With WC, we obtain for rock salt niobium nitride (at a pressure of 5 GPa) a mean Fermi velocity ⟨v_F⟩ of 8.831 10⁵ m/s.
With MS2, we obtain for HgHfNSb in P3m1 a mean Fermi velocity ⟨v_F⟩ of 2.515 10⁵ m/s.
Calculations on Mn2SeTe in P3m1, no. 156 (at the lattice parameters of Zn2SeTe) with GGA-PBEsol yield a mean Fermi velocity ⟨v_F⟩ of 1.862 10⁵ m/s and a largest on-site spin moment of 4.053 Bohr magnetons.
With GGA-PBEsol, we obtain for Se in Pmc21 (at 4 GPa) (remark: doubtful) a mean Fermi velocity ⟨v_F⟩ of 12.52 10⁵ m/s.
Calculations on MnTe in P63/mmc with GGA-PBE yield a mean Fermi velocity ⟨v_F⟩ of 3.329 10⁵ m/s and a largest on-site spin moment of 3.804 Bohr magnetons. As measured, it has an ordered moment of 4.8 μB (hexagonal NiAs type, for Mn, neutron diffraction).
With r²SCAN, we obtain for IrAg3 in Pmm2, no. 25 (at the lattice parameters of CoAg3) (remark: doubtful) a mean Fermi velocity ⟨v_F⟩ of 3.945 10⁵ m/s.
Calculations on Ag in Fm-3m with GGA-PBE yield a mean Fermi velocity ⟨v_F⟩ of 14.18 10⁵ m/s, a Hill-averaged shear modulus G_H of 28.77 GPa, a VRH-averaged elastic modulus E of 78.22 GPa, an elastic stiffness coefficient c11 of 113.1 GPa, an elastic stiffness coefficient c12 of 82.63 GPa and an elastic stiffness coefficient c44 of 43.97 GPa. Measurements on it find a shear modulus of 29 GPa (polycrystal, cast block, average over directions, torsion), a Young's modulus of 78 GPa, a C11 of 124 GPa (single crystal, 300 K), a C12 of 89.7 GPa (fcc, single crystal, 298 K) and a C44 of 46.1 GPa (fcc, 298 K).
Calculations on ZrSe in P6_3/mmc, no. 194 (at the lattice parameters of ZrTe) with GGA-PBEsol (remark: doubtful) yield a mean Fermi velocity ⟨v_F⟩ of 3.231 10⁵ m/s.